First-principles data

Measurements on ZnTe (P63mc) find a band gap of 2.3 eV (nanostructure, micro-photoluminescence of single nanowires at room temperature). At the HSEsol level, wurtzite zinc telluride [P63mc, hexagonal] (-0.75% biaxial strain in the (10-10) plane) shows a calculated smallest direct gap of 2.173 eV.
At the r²SCAN level, scandium(III) sulfide [R-3c, rhombohedral] shows a lowest optical phonon at the zone centre (negative if imaginary) of 122.0 cm⁻¹, a mean lattice thermal conductivity at 300 K of 6.945 W/(m K), a lattice thermal conductivity across the c axis at 300 K of 6.186 W/(m K), a lattice thermal conductivity along the c axis at 300 K of 8.463 W/(m K) and a mean lattice thermal conductivity at 300 K with a single isotope of each element of 6.968 W/(m K).